Task: estimate the DFT-PBE result for AlB2-type CrB2.
Answer: average volume per atom 7.7 Å³ per atom
Experiment gives it a volume of 7.82 Å³/atom (diffraction).

Q: What does rev-vdW-DF2 give for Cr2Cl3I3 (space group Amm2)?
A: The average volume per atom is 29.7 Å³ per atom.

Task: estimate the vdW-DF2 result for YInSnMoS8 (space group I-4m2) (1.5 GPa).
Answer: average volume per atom 27.5 Å³ per atom

Task: estimate the PBE+D3(BJ) result for NbMoS3Se (space group P3m1) (1.5 GPa).
Answer: average volume per atom 18.0 Å³ per atom

Q: What does PET-OMat-S (machine-learned potential) give for intermetallic AgCuRu (space group P3m1)?
A: The average volume per atom is 14.5 Å³ per atom.

Q: What does SevenNet-l3i5 (machine-learned potential) give for CoCdSi2As2 (space group R3m)?
A: The average volume per atom is 17.6 Å³ per atom.

Q: What does PW91 give for aluminum antimonide (AlSb) (space group F-43m)?
A: The average volume per atom is 30.5 Å³ per atom.
Measurements on it find a volume of 28.86 Å³/atom (diffraction).

Task: estimate the PET-OMat-S (machine-learned potential) result for lithium strontium gallium phosphide (LiSrGaP2) (space group I-4m2).
Answer: average volume per atom 20.0 Å³ per atom